DFT results

## triclinic ordered GaP0.5As0.5 [P1, no. 1], neutral interstitial arsenic (As_i), 32-atom cell
HSE06 results
theoretical largest energy gap near the Fermi level: 0.746 eV
theoretical energy gap between occupied and unoccupied states: 0.000 eV
experiment: undoped GaP0.5As0.5 (alloy, F-43m): band gap 2.0 eV (300 K)

## perovskite LaNO2Zr
HSE06 results
theoretical largest energy gap near the Fermi level: 2.839 eV
theoretical energy gap between occupied and unoccupied states: 2.839 eV
experiment: band gap 2.8 eV

## Ba2LaTaO6 [R-3]
r2SCAN+rVV10 results
theoretical largest energy gap near the Fermi level: 4.206 eV
theoretical energy gap between occupied and unoccupied states: 4.206 eV

## pyrite-type GeN2, substitutional niobium impurity at the germanium site (Nb_Ge), 1 in 16
HSE06 results
remark: doubtful
theoretical largest energy gap near the Fermi level: 1.688 eV